Simulation summary

According to DFT-PBEsol, TaMn2 (space group P63/mmc) (ε_biax = +0.8% in the (0001) plane) has an average volume per atom of 12.8 Å³ per atom. Measurements on unstrained TaMn2 (P63/mmc) find a volume of 13.26 Å³/atom (diffraction).

According to DFT-PBE, MgCdS2 (space group R-3m) (uniaxially strained by -1.6% along [11-20]) has a harmonic mean of the directional hole effective masses of 0.765 m₀, a strain energy per atom of 1.793 meV atom⁻¹ and a longitudinal stress in uniaxial tension (+) or compression (−) of -1.749 GPa.

At the HSE06@PBE level, SrMgO2 (space group R-3m) shows a theoretical band gap of 5.42 eV.

According to DFT (r2SCAN), a sheet of WMoO6 (-2% in-plane biaxial strain) has an average electron effective mass of 0.41 m₀.